Calculated properties

Ba8ZnSn2 [C2/m] by DFT (r2SCAN) -> electronic DOS at the Fermi energy 0.37 per eV per atom
Sc2Ni3Al5 [Cmc21] by DFT (r2SCAN) -> electronic DOS at the Fermi energy 0.45 per eV per atom
NpTe2Br2 [C2/m] by r2SCAN+rVV10 -> calculated Eg (direct) 0.51 eV, calculated band gap with SOC 0.19 eV
BaLaCuO3 [Cmcm] by r2SCAN shifted to the HSE06 gap -> refractive index na at 589 nm 2.11, index of refraction for b-polarized light (589 nm) 2.01, n (E ∥ c, λ = 589 nm) 2.03
Ba12Pd6Ag [Im-3] by DFT (r2SCAN) -> magnetization M 0.1 μB per atom
PaU4O10 [I4/m] by r2SCAN+U -> mean atomic volume 14 Å³/atom
ZrNiGe2 [P4/nmm] by DFT (r2SCAN) -> Re(ε) at 633 nm 0.67, imaginary part of the dielectric function at 633 nm 19
TlHgAuTe2 [P2/c] by r2SCAN+rVV10 -> average Bader charge of Tl 0.49 e, average Bader charge of Hg 0.15 e, average Bader charge of Au -0.30 e, average Bader charge of Te -0.17 e
CoTcCl6 [C2/m] by r2SCAN+U+rVV10 -> nearest-neighbour Tc–Cl distance 2.36 Å, nearest-neighbour Co–Cl distance 2.43 Å
LiCl [P63mc] by DFT (r2SCAN) -> pressure derivative of the band gap 140 meV/GPa, calculated volumetric deformation potential of the energy gap -3.67 eV, calculated hydrostatic deformation potential of the lowest direct gap (dE/d ln V) -3.67 eV, bulk modulus B 26.3 GPa [experiment: LiCl (Fm-3m): bulk modulus = 35.4 GPa (4.2 K)]
Nb6MnGa [Pm-3] by DFT (r2SCAN) -> magnetization M 0.1 μB per atom
LaAu4As [F-43m] by DFT (r2SCAN) -> total DOS at the Fermi energy calculated with SOC 0.06 per eV per atom